Computed values

At the PET-OMat-S (machine-learned potential) level, ScTe2Sb3Se (R3m) (-1% biaxial strain in the (10-10) plane) shows a volume of 29.0 Å³/atom. At the GFN1-xTB (tight binding) level, GeSn₅ (#156) shows a volume of 32.3 Å³/atom. At the LDA level, Sc₄Se₃Te₃ (#8) shows a volume of 22.9 Å³/atom. At the PBEsol level, Pb₂HfSnO₆ (#99) (under biaxial strain of +1% in the (001) plane) shows a volume of 14.1 Å³/atom. According to r2SCAN, In₃Cu₅O₄ (#5) has a volume of 16.6 Å³/atom. At the PBEsol level, SrLaCuO₄ (#107) (under biaxial strain of +1.5% in the (001) plane) shows a volume of 13.1 Å³/atom. According to PBE, CoF₃ (cobalt trifluoride) (#221) has a volume of 14.0 Å³/atom. As measured, CoF3 (R-3c) has a volume of 12.09 Å³/atom (diffraction). According to PBEsol, TaRu₂N₃ (#164) (pressure: 9 GPa) has a volume of 9.5 Å³/atom.